Calculated properties

## SiGeCOS (#9)
MACE-MPA-0 (machine-learned potential) results
B_0: 46 GPa

## Ge2TeSe(11-20) surface (#160), 4.0 Å thick film
DFT (PBEsol) results
surface energy γ: 0.28 J/m2

## TiSi, (100) film, about 7 Å thick, with Ta for the outermost Ti
PW91 results
density of states within about 0.2 eV of the Fermi energy: 0.680 states/eV per atom

## Al4PAs2Sb(010) surface (#8), 10.2 Å thick film
DFT (PBEsol) results
mean nearest-neighbor separation: 2.425 Å
geometric slab thickness excluding atomic radii: 9.096 Å
smallest interatomic separation: 2.323 Å

## WGe2SiO8 (#35), neutral point defect V_O (site 3 of 4), 24-atom supercell
DFT (PBEsol) results
mean radial displacement of the defect's first coordination shell (positive outward): 0.025 Å
maximum atomic displacement in the host lattice: 0.599 Å

## WZ indium arsenide, with -2% equibiaxial strain applied parallel to (0001)
HSEsol results
theoretical largest gap near E_F: 0.511 eV
theoretical energy gap between occupied and unoccupied states: 0.511 eV
lab value: InAs (wurtzite, P63mc): band gap = 0.44 eV (nanostructure, 300 K, polarized photocurrent spectroscopy)

## InGaAlN3 (#156), neutral point defect V_In (site 2 of 2), 36-atom supercell
DFT (PBE) results
net spin magnetisation per cell: 2.997 μ_B
largest atomic spin magnetic moment: 0.503 μ_B

## h-magnesium oxide, neutral point defect V_O, in the magnesium-rich limit, using a cell of 32 atoms
PBE+D3(BJ) results
remark: doubtful: it includes the strain energy of another functional's geometry
formation energy E_f: 1.02 eV

## InGaAlAs3 (#156), point defect Si_Al, dopant: Si, 25%
r2SCAN+D3(BJ) results
theoretical energy gap between occupied and unoccupied states: 0.000 eV

## Ag4In3Sn (#25)
RPBE results
theoretical band-gap energy: 0.00 eV

## TaWMoP3(010) surface (#38), 9.7 Å thick film
DFT (PBE) results
remark: doubtful: it includes the strain energy of another functional's geometry
surface energy γ: 2.51 J/m2

## Ti4HgPbC2 (#187), neutral point defect V_Ti (site 2 of 2), 32-atom host supercell, chemical potentials taken from the elemental phases
DFT (PBEsol) results
formation energy E_f: 4.73 eV

## Ge9Si (#160), point defect Sb_Ge (site 4 of 9), site fraction 1/36
r2SCAN meta-GGA results
remark: doubtful: it includes the strain energy of another functional's geometry
energy of substitution: 0.99 eV

## rock-salt AgCl (Fm-3m), (001) surface, 5.4 Å film
DFT (PBEsol) results
VBM depth below vacuum: 5.71 eV
lab value: AgCl (Fm-3m): ionisation energy = 6 eV (photoemission threshold)

## CoNiSi2 (Pmn21), (100) surface, 6.3 Å film
PET-OMat-S (machine-learned potential) results
surface energy γ: 1.90 J/m2

## GaAlNAs(11-20) surface (#160), 7.1 Å thick film
DFT (PBEsol) results
VBM depth below vacuum: 4.89 eV

## PtSeS (#14)
DFT-LDA results
theoretical band-gap energy: 0.90 eV

## Co4Pd3 (C2/m), (100) surface, 5.2 Å film
MEAM (force field) results
surface energy γ: 2.19 J/m2

## HfZr2N3 (#164)
DFT (PBE) results
density of states within about 0.2 eV of the Fermi energy: 0.314 states/eV per atom

## D03 triiron silicide(110) surface, 7.8 Å thick film
DFT (PBE) results
density of states within about 0.2 eV of the Fermi energy: 0.887 states/eV per atom
spin polarisation near the Fermi level: -29.34 %
largest atomic spin magnetic moment: 2.599 μ_B

## MgHgSe2 (#160), point defect Br_Se (next to 1 Hg and 3 Mg), site fraction 1/14
DFT (PBEsol) results
theoretical energy gap between occupied and unoccupied states: 0.000 eV
theoretical largest gap near E_F: 0.288 eV

## Th2GaH4 (I4/mcm), Sn substituting for Ga, 1 in 6
SevenNet-l3i5 (machine-learned potential) results
energy of substitution: -0.15 eV

## Al2CO (P-6m2), (11-20) surface, 6.9 Å film
DFT (PBEsol) results
electron affinity (EA): 3.06 eV

## AuCu4Al5 (Cm), (010) surface, 6.2 Å film
BLYP results
remark: doubtful
density of states within about 0.2 eV of the Fermi energy: 0.407 states/eV per atom